compound; space group; case; method; remark; result; experiment
γ-nickel(II) orthosilicate; -; -; LMBJ; -; largest spin moment on one atom 1.799 μB; Ni2SiO4 (Pnma): ordered moment = 2.08 μB (for Ni, 2 K, neutron powder diffraction)
InSbS3Se; P1; -; HSE; -; "lattice constant a 6.034 Å; lattice constant b 6.147 Å; lattice constant c 6.543 Å; density 3.705 g/cm³; mean distance to the nearest neighbour 2.390 Å; mean distance from Sb to its 4 nearest neighbours 2.379 Å"; -
HfIn2; -; (001) film, about 13 Å thick, with Ga for the outermost In; HSE; -; density of states within about 0.2 eV of the Fermi level 0.324 states/eV per atom; -
ScAlN2; R3m; neutral N vacancy (next to 3 Al and 1 Sc), 32-atom cell, from the pure elements; r²SCAN; -; defect formation energy 4.76 eV; -
Y5Ir2Ga; Fmmm; Hg substituting for Ga, 1 in 4; GGA-PBEsol; -; density of states within about 0.4 eV of the Fermi level 0.915 states/eV per atom; -
SnGe; Cm; neutral Ge-on-Sn antisite defect (next to 3 Ge and 1 Sn), 36-atom supercell; HSE; -; density of states within about 0.4 eV of the Fermi level 0.046 states/eV per atom; -
Sr2MgIn2; P4/mbm; -; PET-OMat-S (machine-learned potential); without LO-TO splitting; top optical phonon 158 cm-1; -
indium monobismuthide; I4/m; (110) surface plane, 8.5 Å thick; GAM; doubtful; density of states within about 0.2 eV of the Fermi level 0.639 states/eV per atom; -
Ca4GeSe5; I4; -; HSEsol; -; "theoretical widest gap near the Fermi level 2.805 eV; theoretical gap between filled and empty levels 2.805 eV"; -
Ga3Al4P4As3; R3m; Te-on-P substitution (site 2 of 4), substitution level 1/12; HSE; -; "theoretical widest gap near the Fermi level 1.748 eV; theoretical gap between filled and empty levels 0.000 eV"; -
LiBaP; P-6m2; (11-20) surface plane, 17.5 Å thick; DFT-LDA; doubtful: it includes the strain energy of another functional's geometry; surface energy 0.78 J/m2; -
PtAg3; C2/m; (010) surface plane, 7.1 Å thick; r²SCAN; -; work function 4.35 eV; -
SrPtTeO6; P312; -; GGA-PBEsol; doubtful; mean electron mass 2.25 m_e; -
Mg4Pt2GaGe; -; (11-20)-oriented film, approximately 11 Å thick, indexed in the ordered unit cell, with Cd on the outermost Mg sites; HISS; -; theoretical band gap 0.00 eV; -
Mg2Au; Pnma; neutral missing Mg atom (site 1 of 2), 24-atom supercell; HSE; -; density of states within about 0.4 eV of the Fermi level 0.295 states/eV per atom; -
YFe2BSi; I4mm; neutral missing Fe atom, pure-element reservoirs, 25-atom supercell; r2SCAN+rVV10; doubtful: it includes the strain energy of another functional's geometry; defect formation energy 2.17 eV; -
TiVO4; Pmma; (001) surface plane, 9.4 Å thick; HSE; doubtful; electron affinity 5.63 eV; -
La2Au3AgAl4; C222; Pb substituting for Al (site 2 of 3), 1 in 12; r²SCAN; -; density of states within about 0.4 eV of the Fermi level 0.481 states/eV per atom; -
YPt2Al; R-3m; (11-20) surface plane, 8.7 Å thick; r2SCAN+D3(BJ)+SOC; -; density of states within about 0.2 eV of the Fermi level 0.558 states/eV per atom; -
Au2ZnSiSe4; Pmn2_1; -; PET-OMat-S+D3(BJ) (machine-learned potential); -; energy of formation -0.23 eV/atom; -
Rb2PdH2; I4/mmm; -; PET-OMat-S (machine-learned potential); without LO-TO splitting; top optical phonon 1601 cm-1; -
Ca3SnSe4; Pm-3m; -; vdW-DF3-opt2; -; energy of formation -1.74 eV/atom; -
Mo2Ge3; C2/m; neutral Ge interstitial, 30-atom supercell; HSE; -; density of states within about 0.4 eV of the Fermi level 0.371 states/eV per atom; -
La2RuNi3Si4; P-4m2; Cu substituting for Ru, 1 in 4; HSE; -; density of states within about 0.4 eV of the Fermi level 0.369 states/eV per atom; -